Computed values

Task: estimate the r2SCAN, harmonic result for Nb15TcC16 (#229).
Answer: lowest Γ-point optical phonon frequency (r2SCAN, negative if imaginary) 59 cm^-1, max. phonon frequency at q = 0 (r2SCAN, without NAC) 642 cm^-1, lowest phonon frequency at cell-doubling wave vectors from r2SCAN (negative values denote imaginary modes) -78 cm^-1, frequency of the most unstable phonon mode from r2SCAN (negative, or 0 if all modes are stable) -78 cm^-1 and upper limit of the r2SCAN phonon spectrum 664 cm^-1

Task: estimate the r2SCAN, harmonic result for Ca3Cd2As2Se2 (#166).
Answer: lowest Γ-point optical phonon frequency (r2SCAN, negative if imaginary) 52 cm^-1, max. phonon frequency at q = 0 (r2SCAN, without NAC) 241 cm^-1, lowest phonon frequency at cell-doubling wave vectors from r2SCAN (negative values denote imaginary modes) 29 cm^-1, frequency of the most unstable phonon mode from r2SCAN (negative, or 0 if all modes are stable) 0 cm^-1, upper limit of the r2SCAN phonon spectrum 245 cm^-1 and mode-averaged phonon frequency ω_avg from the r2SCAN meta-GGA 136 cm^-1

Task: estimate the r2SCAN+rVV10, harmonic result for Na3SbO (#36).
Answer: lowest Γ-point optical phonon frequency (r2SCAN, negative if imaginary) -14 cm^-1, max. phonon frequency at q = 0 (r2SCAN, without NAC) 661 cm^-1, lowest phonon frequency at cell-doubling wave vectors from r2SCAN (negative values denote imaginary modes) -15 cm^-1 and upper limit of the r2SCAN phonon spectrum 670 cm^-1

Q: What does harmonic phonons (r2SCAN, with PBEsol+U's Born charges) give for 6H-perovskite Ba3LaRu2O9?
A: The lowest Γ-point optical phonon frequency (r2SCAN, negative if imaginary) is -45 cm^-1, the max. phonon frequency at q = 0 (r2SCAN, without NAC) is 778 cm^-1, the lowest phonon frequency at cell-doubling wave vectors from r2SCAN (negative values denote imaginary modes) is 3 cm^-1, the frequency of the most unstable phonon mode from r2SCAN (negative, or 0 if all modes are stable) is -45 cm^-1 and the upper limit of the r2SCAN phonon spectrum is 778 cm^-1.

Q: What does r2SCAN+rVV10, harmonic give for CsC7Te (R-3)?
A: The lowest Γ-point optical phonon frequency (r2SCAN, negative if imaginary) is 15 cm^-1, the max. phonon frequency at q = 0 (r2SCAN, without NAC) is 1574 cm^-1, the lowest phonon frequency at cell-doubling wave vectors from r2SCAN (negative values denote imaginary modes) is -19 cm^-1 and the upper limit of the r2SCAN phonon spectrum is 1640 cm^-1.

Q: What does r2SCAN+rVV10, harmonic give for Zr2C (#164)?
A: The lowest Γ-point optical phonon frequency (r2SCAN, negative if imaginary) is 19 cm^-1, the max. phonon frequency at q = 0 (r2SCAN, without NAC) is 572 cm^-1, the lowest phonon frequency at cell-doubling wave vectors from r2SCAN (negative values denote imaginary modes) is -28 cm^-1, the frequency of the most unstable phonon mode from r2SCAN (negative, or 0 if all modes are stable) is -28 cm^-1 and the upper limit of the r2SCAN phonon spectrum is 583 cm^-1.

Task: estimate the r2SCAN, harmonic result for LiB6C (#71).
Answer: lowest Γ-point optical phonon frequency (r2SCAN, negative if imaginary) 165 cm^-1, max. phonon frequency at q = 0 (r2SCAN, without NAC) 1123 cm^-1, lowest phonon frequency at cell-doubling wave vectors from r2SCAN (negative values denote imaginary modes) 165 cm^-1, frequency of the most unstable phonon mode from r2SCAN (negative, or 0 if all modes are stable) 0 cm^-1, upper limit of the r2SCAN phonon spectrum 1131 cm^-1 and mode-averaged phonon frequency ω_avg from the r2SCAN meta-GGA 693 cm^-1

Task: estimate the r2SCAN+rVV10, harmonic result for Zn2Be8PoTe9 (#6).
Answer: lowest Γ-point optical phonon frequency (r2SCAN, negative if imaginary) 33 cm^-1, max. phonon frequency at q = 0 (r2SCAN, without NAC) 516 cm^-1, lowest phonon frequency at cell-doubling wave vectors from r2SCAN (negative values denote imaginary modes) 22 cm^-1, frequency of the most unstable phonon mode from r2SCAN (negative, or 0 if all modes are stable) 0 cm^-1, upper limit of the r2SCAN phonon spectrum 517 cm^-1 and mode-averaged phonon frequency ω_avg from the r2SCAN meta-GGA 244 cm^-1

Q: What does r2SCAN+rVV10, harmonic give for CuAu-ordered AgInSe2 (#115)?
A: The lowest Γ-point optical phonon frequency (r2SCAN, negative if imaginary) is 27 cm^-1, the max. phonon frequency at q = 0 (r2SCAN, without NAC) is 212 cm^-1, the lowest phonon frequency at cell-doubling wave vectors from r2SCAN (negative values denote imaginary modes) is -11 cm^-1, the frequency of the most unstable phonon mode from r2SCAN (negative, or 0 if all modes are stable) is -11 cm^-1 and the upper limit of the r2SCAN phonon spectrum is 231 cm^-1.
As measured, AgInSe2 (I-42d) has a highest zone-centre phonon of 219 cm⁻¹ (single crystal, polarised far-infrared reflectivity at room temperature).

Q: What does harmonic phonons (r2SCAN, with PBEsol's Born charges) give for Gd2Ti2O7 pyrochlore?
A: The lowest Γ-point optical phonon frequency (r2SCAN, negative if imaginary) is 10 cm^-1, the max. phonon frequency at q = 0 (r2SCAN, without NAC) is 768 cm^-1, the lowest phonon frequency at cell-doubling wave vectors from r2SCAN (negative values denote imaginary modes) is 26 cm^-1, the frequency of the most unstable phonon mode from r2SCAN (negative, or 0 if all modes are stable) is 0 cm^-1, the upper limit of the r2SCAN phonon spectrum is 794 cm^-1 and the mode-averaged phonon frequency ω_avg from the r2SCAN meta-GGA is 332 cm^-1.

Q: What does r2SCAN+rVV10, harmonic give for Ba(O2)2 (#166)?
A: The lowest Γ-point optical phonon frequency (r2SCAN, negative if imaginary) is 127 cm^-1, the max. phonon frequency at q = 0 (r2SCAN, without NAC) is 1219 cm^-1, the lowest phonon frequency at cell-doubling wave vectors from r2SCAN (negative values denote imaginary modes) is 39 cm^-1, the frequency of the most unstable phonon mode from r2SCAN (negative, or 0 if all modes are stable) is 0 cm^-1, the upper limit of the r2SCAN phonon spectrum is 1219 cm^-1 and the mode-averaged phonon frequency ω_avg from the r2SCAN meta-GGA is 304 cm^-1.

Q: What does r2SCAN, harmonic give for Ti16Ru15Sb (#225)?
A: The lowest Γ-point optical phonon frequency (r2SCAN, negative if imaginary) is 109 cm^-1, the max. phonon frequency at q = 0 (r2SCAN, without NAC) is 378 cm^-1, the lowest phonon frequency at cell-doubling wave vectors from r2SCAN (negative values denote imaginary modes) is 81 cm^-1, the frequency of the most unstable phonon mode from r2SCAN (negative, or 0 if all modes are stable) is 0 cm^-1, the upper limit of the r2SCAN phonon spectrum is 378 cm^-1 and the mode-averaged phonon frequency ω_avg from the r2SCAN meta-GGA is 211 cm^-1.

Q: What does r2SCAN, harmonic give for Li2Mg2Hf3N6 (#166)?
A: The lowest Γ-point optical phonon frequency (r2SCAN, negative if imaginary) is 56 cm^-1, the max. phonon frequency at q = 0 (r2SCAN, without NAC) is 706 cm^-1, the lowest phonon frequency at cell-doubling wave vectors from r2SCAN (negative values denote imaginary modes) is 35 cm^-1, the frequency of the most unstable phonon mode from r2SCAN (negative, or 0 if all modes are stable) is 0 cm^-1, the upper limit of the r2SCAN phonon spectrum is 716 cm^-1 and the mode-averaged phonon frequency ω_avg from the r2SCAN meta-GGA is 386 cm^-1.

Q: What does r2SCAN, harmonic give for Cu3MoAsSe3 (#160)?
A: The lowest Γ-point optical phonon frequency (r2SCAN, negative if imaginary) is 80 cm^-1, the max. phonon frequency at q = 0 (r2SCAN, without NAC) is 324 cm^-1, the lowest phonon frequency at cell-doubling wave vectors from r2SCAN (negative values denote imaginary modes) is 40 cm^-1, the frequency of the most unstable phonon mode from r2SCAN (negative, or 0 if all modes are stable) is 0 cm^-1, the upper limit of the r2SCAN phonon spectrum is 328 cm^-1 and the mode-averaged phonon frequency ω_avg from the r2SCAN meta-GGA is 169 cm^-1.

Task: estimate the r2SCAN, harmonic result for CoAl3O6 (#7).
Answer: lowest Γ-point optical phonon frequency (r2SCAN, negative if imaginary) 213 cm^-1, max. phonon frequency at q = 0 (r2SCAN, without NAC) 782 cm^-1, lowest phonon frequency at cell-doubling wave vectors from r2SCAN (negative values denote imaginary modes) 138 cm^-1, frequency of the most unstable phonon mode from r2SCAN (negative, or 0 if all modes are stable) 0 cm^-1, upper limit of the r2SCAN phonon spectrum 844 cm^-1 and mode-averaged phonon frequency ω_avg from the r2SCAN meta-GGA 494 cm^-1

Task: estimate the r2SCAN+rVV10, harmonic result for ZnTi4Se8I (#160).
Answer: lowest Γ-point optical phonon frequency (r2SCAN, negative if imaginary) 18 cm^-1, max. phonon frequency at q = 0 (r2SCAN, without NAC) 326 cm^-1, lowest phonon frequency at cell-doubling wave vectors from r2SCAN (negative values denote imaginary modes) 7 cm^-1, frequency of the most unstable phonon mode from r2SCAN (negative, or 0 if all modes are stable) 0 cm^-1, upper limit of the r2SCAN phonon spectrum 329 cm^-1 and mode-averaged phonon frequency ω_avg from the r2SCAN meta-GGA 150 cm^-1